Calculated properties

Measurements on unstrained BN (zinc blende, F-43m) find a highest zone-centre phonon of 1055 cm⁻¹ (UV Raman). MACE-MPA-0+D3(BJ) (machine-learned potential) gives c-boron nitride (uniaxial [110] strain of +2.4%, laterally clamped) (remark: without LO-TO splitting) a highest-frequency Γ mode without LO–TO splitting of 983 cm⁻¹.
r2SCAN gives TiWO5 in Amm2 a longest center-to-vertex distance in the O coordination polyhedron of 2.010 Å.
PBEsol predicts that rhombohedral Sn5C3Ge2 in R3m has a density of states within about 0.2 eV of the Fermi energy of 0.258 states/eV per atom.
PBE predicts that CSi5N8 in R-3m has a volume of 8.2 Å3/atom.
LDA gives trigonal W3VSe8 in P3m1 (remark: doubtful: it includes the strain energy of another functional's geometry) a formation enthalpy of -0.63 eV/atom.
r2SCAN predicts that Al3P2As in P3m1 has a hole conductivity effective mass (directional harmonic mean) of 0.335 mₑ, a G_VRH of 49.36 GPa, a VRH-averaged elastic modulus E of 124.2 GPa, a C11 of 160.5 GPa and a C12 of 52.92 GPa.
PET-MAD-S 1.6 (machine-learned potential) predicts that cubic LiMgAuSn in F-43m has a lowest optical phonon frequency at Γ (imaginary shown as negative) of 104.6 cm⁻¹.
PET-MAD-S 1.6 (machine-learned potential) predicts that tetragonal HfNbC2 in P4/mmm has a lowest optical phonon frequency at Γ (imaginary shown as negative) of 160.3 cm⁻¹.